First-principles data

DFT (r2SCAN) run on tetragonal Cl4 Co1 Cu2 in I-42m (remark: doubtful) finished: mh* (harmonic average over directions) = 2.438 m_e
DFT (r2SCAN) run on rhombohedral Al1 In1 Sb2 in R3m finished: mh* (harmonic average over directions) = 0.121 m_e
DFT (r2SCAN) run on tetragonal cesium lead tribromide, ε_[001] = -1%, uniaxial finished: mh* (harmonic average over directions) = 0.233 m_e, E_strain = 0.591 meV per atom, uniaxial stress (+ tensile, − compressive) = -0.442 GPa [experiment: unstrained CsPbBr3 (Pnma): hole mass 0.26 m_e (angle-resolved photoelectron spectroscopy)]
DFT (r2SCAN) run on tetragonal Cd1 K2 O4 Ti1 in I-4 (remark: doubtful) finished: mh* (harmonic average over directions) = 6.502 m_e
hybrid DFT (HSE06) run on rhombohedral CsOsF₆ (cesium hexafluoroosmate(V)) in R-3m (remark: doubtful) finished: mh* (harmonic average over directions) = 8.503 m_e
DFT (PBEsol) run on rhombohedral As2 Ba1 O11 Ta2 in R-3m, +1.5% [1-100]/[11-20] shear strain (remark: doubtful) finished: mh* (harmonic average over directions) = 1.547 m_e
r2SCAN+D4 run on NaHTe in P4/nmm finished: mh* (harmonic average over directions) = 0.863 m_e
rev-vdW-DF2 run on monoclinic Hf1 Mg2 N4 Zr1 in P2/m, +1% (001) biaxial strain finished: mh* (harmonic average over directions) = 0.499 m_e
DFT (PBEsol) run on hexagonal Al1 Mg4 O7 Sc1 in P6₃/mmc finished: mh* (harmonic average over directions) = 1.290 m_e
DFT (r2SCAN) run on monoclinic Ca1 Cu2 Ge1 S2 Se2 in C2 finished: mh* (harmonic average over directions) = 0.868 m_e
DFT (r2SCAN) run on HgZn4S5 in I-4 finished: mh* (harmonic average over directions) = 0.365 m_e
DFT (PBEsol) run on monoclinic C₄H₇BrINTe₂ in Cc, ε_[001] = -1%, uniaxial finished: mh* (harmonic average over directions) = 2.208 m_e, E_strain = 0.054 meV per atom, uniaxial stress (+ tensile, − compressive) = -0.139 GPa
rev-vdW-DF2 run on HP1-SiS2 in P21/c, +3.6% shear strain between [010] and [100] (remark: doubtful) finished: mh* (harmonic average over directions) = 1.384 m_e
r2SCAN+D3(BJ) run on monoclinic Br2 H2 Si1 in C2/c finished: mh* (harmonic average over directions) = 2.821 m_e
DFT (PBEsol) run on AgH2OCl in Pmma, -2% biaxial strain in the (001) plane (remark: doubtful) finished: mh* (harmonic average over directions) = 1.021 m_e
HLE17 run on SrZrTeO6 in P312, at 6 GPa (remark: doubtful) finished: mh* (harmonic average over directions) = 6.323 m_e
DFT (r2SCAN) run on cubic double perovskite lead scandium niobate finished: mh* (harmonic average over directions) = 0.491 m_e
DFT (PBEsol) run on zinc blende beryllium selenide, -2% (111) biaxial strain finished: mh* (harmonic average over directions) = 0.348 m_e, E_strain = 8.536 meV per atom, mean in-plane stress (negative in compression) = -4.090 GPa
DFT (LDA) run on R-niobia, +2.4% strain along the [001] axis, no transverse cell relaxation finished: mh* (harmonic average over directions) = 2.001 m_e, E_strain = 6.410 meV per atom, uniaxial stress (+ tensile, − compressive) = 6.044 GPa
HISS run on monoclinic Au1 Sb1 Te1 in C2/c (remark: doubtful) finished: mh* (harmonic average over directions) = 0.260 m_e
AK13 run on monoclinic Li1 Mg1 Na1 Se4 Zr1 in P2/m finished: mh* (harmonic average over directions) = 0.662 m_e
DFT (r2SCAN) run on orthorhombic Ag1 Au1 Ba4 O6 in Cmcm, at 20 GPa finished: mh* (harmonic average over directions) = 0.608 m_e
GLLB-SC run on tetragonal Hg1 Mg2 S4 Zn1 in I-42m finished: mh* (harmonic average over directions) = 0.551 m_e
TASK run on orthorhombic Cd5 S1 Te5 Zn1 in Pmm2 finished: mh* (harmonic average over directions) = 0.308 m_e